With SevenNet-l3i5 (machine-learned potential), we obtain for GeZrN2 (R-3m) a shear modulus (Hill average) of 26.32 GPa, a Young's modulus (Hill average) of 75.41 GPa, an elastic constant C11 of 319.5 GPa, an elastic constant C12 of 164.2 GPa, an elastic constant C13 of 142.8 GPa and an elastic constant C33 of 201.3 GPa.

Calculations on Ni2TeCS2 (P21) with PET-OMat-S (machine-learned potential) yield a shear modulus (Hill average) of 31.23 GPa and a Young's modulus (Hill average) of 82.40 GPa.

With PET-OMAD-S (machine-learned potential), we obtain for GaAlAsSb (I212121) a shear modulus (Hill average) of 33.01 GPa, a Young's modulus (Hill average) of 82.84 GPa, a Poisson's ratio (Hill average) of 0.255, a Vickers hardness (empirical estimate) of 4.984 GPa, a longitudinal speed of sound in a polycrystal of 4.597 km/s and a transverse speed of sound in a polycrystal of 2.636 km/s.

With GGA-PBE, we obtain for trigonal In₂GaPAs₂ (#156) a shear modulus (Hill average) of 29.79 GPa, a Young's modulus (Hill average) of 75.61 GPa, an elastic constant C11 of 97.42 GPa, an elastic constant C12 of 34.56 GPa, an elastic constant C13 of 28.99 GPa and an elastic constant C33 of 112.0 GPa.

With PET-OMat-S+D3(BJ) (machine-learned potential), we obtain for monoclinic CaCdI₄ (#12) a shear modulus (Hill average) of 6.61 GPa and a Young's modulus (Hill average) of 17.12 GPa.

With Stillinger-Weber (force field), we obtain for rhombohedral HgZnSeTe (#160) a shear modulus (Hill average) of 19.12 GPa, a Young's modulus (Hill average) of 51.44 GPa, an elastic constant C11 of 77.15 GPa, an elastic constant C12 of 41.49 GPa, an elastic constant C13 of 42.46 GPa and an elastic constant C33 of 94.36 GPa.

Calculations on orthorhombic W₂TeS₆O₃ (#65) with PET-OMat-S (machine-learned potential) yield a shear modulus (Hill average) of 43.91 GPa, a Young's modulus (Hill average) of 109.5 GPa, a Poisson's ratio (Hill average) of 0.247, a longitudinal speed of sound in a polycrystal of 5.477 km/s, a transverse speed of sound in a polycrystal of 3.177 km/s and an elastic Debye temperature of 367.0 K.

With PET-OMat-S (machine-learned potential), we obtain for monoclinic HfTiGeSi₃ (#5) a shear modulus (Hill average) of 88.83 GPa and a Young's modulus (Hill average) of 216.5 GPa.

Calculations on monoclinic PtNi₃GeSi₃ (#6) with MACE-MPA-0 (machine-learned potential) yield a shear modulus (Hill average) of 65.68 GPa and a Young's modulus (Hill average) of 172.9 GPa.

Calculations on trigonal CdHgSeTe (#156) with PET-OMAD-S (machine-learned potential) yield a shear modulus (Hill average) of 12.48 GPa, a Young's modulus (Hill average) of 34.19 GPa, an elastic constant C11 of 60.41 GPa, an elastic constant C12 of 37.64 GPa, an elastic constant C13 of 31.14 GPa and an elastic constant C33 of 73.82 GPa.

Calculations on Janus SnSSe (#156) with PET-OMat-S+D3(BJ) (machine-learned potential) yield a shear modulus (Hill average) of 19.99 GPa, a Young's modulus (Hill average) of 50.52 GPa, an elastic constant C11 of 112.1 GPa, an elastic constant C12 of 31.27 GPa, an elastic constant C13 of 15.62 GPa and an elastic constant C33 of 32.98 GPa.

With PET-OMat-S (machine-learned potential), we obtain for monoclinic HfMn₃Fe₃Ge₆ (#3) a shear modulus (Hill average) of 82.42 GPa, a Young's modulus (Hill average) of 204.4 GPa, a Poisson's ratio (Hill average) of 0.240, a longitudinal speed of sound in a polycrystal of 5.271 km/s, a transverse speed of sound in a polycrystal of 3.084 km/s and an elastic Debye temperature of 422.9 K.

Calculations on tetragonal AuAgMg₂ (#123) with MACE-MPA-0 (machine-learned potential) yield a shear modulus (Hill average) of 25.45 GPa, a Young's modulus (Hill average) of 67.62 GPa, a Poisson's ratio (Hill average) of 0.328, a longitudinal speed of sound in a polycrystal of 3.512 km/s, a transverse speed of sound in a polycrystal of 1.775 km/s and an elastic Debye temperature of 225.4 K.

With LDA, we obtain for cubic MgO (#216) (on the lattice of ZnO) a shear modulus (Hill average) of 46.40 GPa, a Young's modulus (Hill average) of 125.3 GPa, an elastic constant C11 of 164.4 GPa, an elastic constant C12 of 127.0 GPa and an elastic constant C44 of 83.83 GPa. In experiments on unstrained MgO (Fm-3m), the shear modulus is 129 GPa (isotropic-solid value) and the Young's modulus is 310 GPa (ceramic, typical value).

Calculations on rhombohedral MgBr₂ (#166) with revPBE+D3 yield a shear modulus (Hill average) of 16.35 GPa, a Young's modulus (Hill average) of 40.98 GPa, an elastic constant C11 of 73.04 GPa, an elastic constant C12 of 20.69 GPa and an elastic constant C13 of 11.18 GPa.

Calculations on tetragonal Nb₂CN (#123) with SevenNet-0 (machine-learned potential) yield a shear modulus (Hill average) of 117.2 GPa, a Young's modulus (Hill average) of 312.2 GPa, an elastic constant C11 of 455.3 GPa, an elastic constant C12 of 323.6 GPa, an elastic constant C13 of 152.3 GPa and an elastic constant C33 of 629.9 GPa.

With GGA-PBE, we obtain for Cd5HgSe2Te4 (P3m1) (remark: doubtful) a shear modulus (Hill average) of 11.18 GPa, a Young's modulus (Hill average) of 30.49 GPa, an elastic constant C11 of 51.79 GPa, an elastic constant C12 of 34.67 GPa, an elastic constant C13 of 24.72 GPa and an elastic constant C33 of 64.63 GPa.

Calculations on tetragonal PbTiO₃ (#99) with LDA yield a shear modulus (Hill average) of 58.75 GPa, a Young's modulus (Hill average) of 148.9 GPa, an elastic constant C11 of 278.0 GPa, an elastic constant C12 of 114.8 GPa and an elastic constant C13 of 87.26 GPa. Experimentally, PbTiO3 (P4mm) has a Young's modulus of 81 GPa (298 K), a C11 of 237 GPa (tetragonal), a C12 of 97 GPa (perovskite, 300 K, Brillouin scattering) and a C13 of 77 GPa (single crystal, Brillouin scattering).

Calculations on monoclinic SnGe₂SiO₈ (#3) with GGA-PBE yield a shear modulus (Hill average) of 111.3 GPa, a Young's modulus (Hill average) of 284.8 GPa, a Poisson's ratio (Hill average) of 0.279, a longitudinal speed of sound in a polycrystal of 7.820 km/s and a transverse speed of sound in a polycrystal of 4.331 km/s.

Calculations on cubic perovskite PbSnO₃ with GGA-PBEsol yield a shear modulus (Hill average) of 87.47 GPa, a Young's modulus (Hill average) of 223.0 GPa, an elastic constant C11 of 296.8 GPa, an elastic constant C12 of 98.74 GPa and an elastic constant C44 of 80.52 GPa.

With EAM (force field), we obtain for orthorhombic Ti₃W₄ (#69) a shear modulus (Hill average) of 65.54 GPa and a Young's modulus (Hill average) of 176.2 GPa.

With rSCAN, we obtain for B1 InN a shear modulus (Hill average) of 109.2 GPa, a Young's modulus (Hill average) of 274.1 GPa, an elastic constant C11 of 291.9 GPa, an elastic constant C12 of 134.0 GPa and an elastic constant C44 of 135.6 GPa.

With LDA, we obtain for BaSrW2O8 (I-4) a shear modulus (Hill average) of 30.40 GPa, a Young's modulus (Hill average) of 80.76 GPa, an elastic constant C11 of 122.7 GPa, an elastic constant C12 of 78.98 GPa and an elastic constant C13 of 53.55 GPa.

With PET-OMat-S (machine-learned potential), we obtain for monoclinic Pt₃Cd₃SnSb (#6) a shear modulus (Hill average) of 18.84 GPa, a Young's modulus (Hill average) of 51.90 GPa, a Poisson's ratio (Hill average) of 0.378, a longitudinal speed of sound in a polycrystal of 2.903 km/s, a transverse speed of sound in a polycrystal of 1.287 km/s and an elastic Debye temperature of 156.2 K.